DFT results

Q: What does EAM (force field) give for MoNi7 in Fm-3m, No. 225 (biaxially strained by -3% in the (001) plane)?
A: The volume is 11.2 Å³/atom.

Q: What does rVV10 give for TiTa2NbS8 in P2/m?
A: The volume is 19.9 Å³/atom.

Measurements on unstrained AgAlS2 (P3m1) find a volume of 18.14 Å³/atom (diffraction).
Task: estimate the r²SCAN result for silver aluminium sulfide in P3m1, No. 156 ([11-20] axis strained uniaxially by -1%).
Answer: volume 18.2 Å³/atom

Task: estimate the GGA-PBEsol result for Al2STe2 in Imm2, No. 44.
Answer: volume 28.5 Å³/atom

Task: estimate the GGA-PBEsol result for K2Sb2SSe3 in P1, No. 1 (under an applied pressure of 6 GPa).
Answer: volume 23.8 Å³/atom

Task: estimate the r²SCAN+rVV10 result for Mn2Cl2BrI in R3m, No. 160 ([0001] axis strained uniaxially by +1%).
Answer: volume 26.4 Å³/atom

Task: estimate the LDA result for VMnIrRh in Pmmm (+1.5% biaxial strain in the (001) plane).
Answer: volume 12.7 Å³/atom

In the lab, LiBiO2 (Ibam) shows a volume of 14.51 Å³/atom (diffraction).
Task: estimate the MACE-MPA-0+D3(BJ) (machine-learned potential) result for LiBiO2 in P21/m.
Answer: volume 15.0 Å³/atom

Q: What does rev-vdW-DF2 give for Ga2TeSe in P-6m2, No. 187?
A: The volume is 27.9 Å³/atom.

Task: estimate the GGA-PBEsol result for Y5Cu4Ga in P4/mmm, No. 123 (under an applied pressure of 4 GPa).
Answer: volume 19.5 Å³/atom

Q: What does r²SCAN give for IrPtGe2Si2 in R-3m?
A: The volume is 16.6 Å³/atom.

Task: estimate the r²SCAN result for WAg in Pm-3m, No. 221 (under an applied pressure of 9 GPa).
Answer: volume 15.7 Å³/atom

Q: What does MACE-MPA-0 (machine-learned potential) give for Au2GaSn2 in Cmc2_1, No. 36 ([010] axis strained uniaxially by +1.2%)?
A: The volume is 25.2 Å³/atom.

Task: estimate the vdW-DF-cx result for Cd4Se3Te in Cm, No. 8.
Answer: volume 29.7 Å³/atom

Q: What does GGA-PBEsol give for AuPd4 in I4/mmm, No. 139?
A: The volume is 15.0 Å³/atom.

Q: What does PET-OMat-S (machine-learned potential) give for AgNi3Cu2 in P-3m1, No. 164?
A: The volume is 12.2 Å³/atom.